Na9Ga4 (No. 63), ε_biax = -1.5% in the (001) plane by GGA-PBEsol → volume 25.1 Å³ per atom
η-AuSn4 (Ccce) by GGA-PBEsol → volume 24.8 Å³ per atom [measured: AuSn4 (Aea2): volume 24.84 Å³/atom (diffraction)]
NaLiClI (No. 160), at 1 GPa by CHGNet 0.3.0 (machine-learned potential) → volume 24.2 Å³ per atom
SnGe3 (P3m1) by GFN1-xTB (tight binding) → volume 26.3 Å³ per atom
MoCoNiSi6 (I4mm) by GGA-PBEsol → volume 13.6 Å³ per atom
NdGeSi (No. 74) by GGA-PBE → volume 21.8 Å³ per atom
LuTbFe4 (No. 216) by SevenNet-0 (machine-learned potential) → volume 15.7 Å³ per atom
Y2PtZn (No. 123), ε_biax = +1% in the (001) plane by BLYP → volume 22.9 Å³ per atom
ScGaAl2O6 (No. 146), uniaxial strain ∥ [0001]: +1% by GGA-PBEsol → volume 9.5 Å³ per atom
CsAuSe (Cmcm) by GGA-PBEsol → volume 35.4 Å³ per atom [measured: volume 35.34 Å³/atom (diffraction)]
MnTe (Cmcm) by MACE-MPA-0 (machine-learned potential) (remark: doubtful: it relaxed to a cell whose proportions differ from the given one's by over 8%) → volume 23.9 Å³ per atom [measured: MnTe (P63/mmc): volume 26.62 Å³/atom (diffraction)]
Bi7Sb (No. 160), uniaxial strain ∥ [0001]: +2% by BLYP (remark: doubtful: it relaxed to a cell whose proportions differ from the given one's by over 8%) → volume 42.8 Å³ per atom
Ni3HgO4 (No. 223) by PET-OMat-S (machine-learned potential) → volume 11.3 Å³ per atom
EuZn2Ge2 (No. 139) by GGA-PBE → volume 20.0 Å³ per atom
Sc2O3 (No. 132) by GGA-PBEsol → volume 12.9 Å³ per atom [measured: Sc2O3 (Ia-3): volume 11.89 Å³/atom (296 K, diffraction)]
Mn5CdSe (No. 123), ε_biax = +1.6% in the (001) plane by PET-OMat-S (machine-learned potential) → volume 16.3 Å³ per atom
InLiO (No. 12) by GGA-PBEsol → volume 16.2 Å³ per atom
WSSe (No. 156) by PET-OMAD-S+D3(BJ) (machine-learned potential) → volume 17.7 Å³ per atom
WMo2 (No. 69), uniaxial strain ∥ [010]: -2% by MACE-MPA-0 (machine-learned potential) → volume 15.7 Å³ per atom
Sc2AlN3 (No. 164) by PET-MAD-S 1.6 (machine-learned potential) → volume 10.3 Å³ per atom
Nb3Ta3PtAl (No. 146), ε_biax = +2.25% in the (0001) plane by GGA-PBEsol → volume 17.3 Å³ per atom
Pb2ZrTiO6 (No. 44) by PET-MAD-S 1.6+D3(BJ) (machine-learned potential) → volume 13.4 Å³ per atom
ordered GeS1.75Se0.25 (No. 160) by GGA-PBEsol → volume 19.5 Å³ per atom
Fe (No. 225) by RPBE → volume 10.5 Å³ per atom [measured: Fe (Im-3m): volume 11.76 Å³/atom (298 K, diffraction)]